Simulation summary

## La<sub>2</sub>O<sub>2</sub>Te (#139)
r2SCAN+rVV10 results
atomic volume: 22 Å3/atom
experiment: volume = 22.13 Å³/atom (diffraction)

## BiTa<sub>7</sub>O<sub>19</sub> (#188)
r²SCAN results
atomic volume: 12 Å3/atom
experiment: volume = 12.43 Å³/atom (diffraction)

## MgGe<sub>2</sub>O<sub>5</sub> (#63)
r²SCAN results
atomic volume: 11 Å3/atom

## ordered CdTe<sub>0.8</sub>Se<sub>0.2</sub> (#156)
r2SCAN+rVV10 results
atomic volume: 33 Å3/atom

## Sr<sub>3</sub>Ni<sub>4</sub>Zn<sub>4</sub> (#71)
r²SCAN results
atomic volume: 19 Å3/atom

## ScInS<sub>3</sub> (#36)
optB86b-vdW results
atomic volume: 23 Å3/atom

## Sc<sub>4</sub>AsTe<sub>3</sub> (#164)
r2SCAN+rVV10 results
atomic volume: 24 Å3/atom

## In<sub>3</sub>PTe<sub>3</sub> (#160), spin-restricted
r²SCAN results
atomic volume: 34 Å3/atom

## orthorhombic SrBi<sub>2</sub>Ta<sub>2</sub>O<sub>9</sub> (#36)
r2SCAN+rVV10 results
atomic volume: 14 Å3/atom
experiment: volume = 13.65 Å³/atom (diffraction)

## Zn<sub>2</sub>GeS<sub>4</sub> (#121)
r²SCAN results
atomic volume: 21 Å3/atom

## Sc<sub>4</sub>Te<sub>4</sub>Se (#87)
r2SCAN+rVV10 results
atomic volume: 26 Å3/atom

## orthorhombic perovskite ScAlO<sub>3</sub>
r²SCAN results
atomic volume: 9 Å3/atom
experiment: volume = 9.30 Å³/atom (293 K, diffraction)